Calculated properties

HISS predicts that HfNb2B4 (space group Immm) has a density of states within about 0.4 eV of the Fermi level of 0.137 states/eV per atom. PBEsol+SOC predicts that CeGeTi (space group I4/mmm, tetragonal) has a density of states within about 0.2 eV of the Fermi level of 2.872 states/eV per atom, a largest spin moment on one atom of 0.557 μB and a largest orbital moment on one atom, in size of 0.318 μB. r2SCAN predicts that neutral antisite Y on the Pd sublattice (YPd) in AlPd$_2$Y (space group P6$_3$/mmc, hexagonal) (periodic cell with 32 atoms) has a density of states within about 0.4 eV of the Fermi level of 0.530 states/eV per atom. optB88-vdW predicts that the (110) PPdRu surface (space group F$\bar{4}$3m, cubic) (5.9-Å-thick slab) has a density of states within about 0.2 eV of the Fermi level of 0.947 states/eV per atom. r2SCAN gives CaN$_2$Si (space group I$\bar{4}$2d, tetragonal) a volume of 12.0 Å³/atom. When CaN2Si (Pbca) is measured, the volume is 12.11 Å³/atom (150 K, diffraction). r2SCAN gives Sb-site Bi (BiSb) (site 2 of 2) in Al$_5$As$_2$Sb$_3$ (space group Cm, monoclinic) (1/9 substitution) a lattice constant a of 7.314 Å, a lattice constant b of 21.24 Å, a lattice constant c of 4.231 Å, a mean distance from the doped site to its 4 nearest neighbours of 2.708 Å and a change in volume per atom of 0.562 %. r2SCAN predicts that Ag2SiSeTe2 (space group Cmc21) has a volume of 28.4 Å³/atom. PBEsol gives the (10-11) surface of Au (space group Fm-3m) (12.1 Å film) a density of states within about 0.2 eV of the Fermi level of 0.300 states/eV per atom.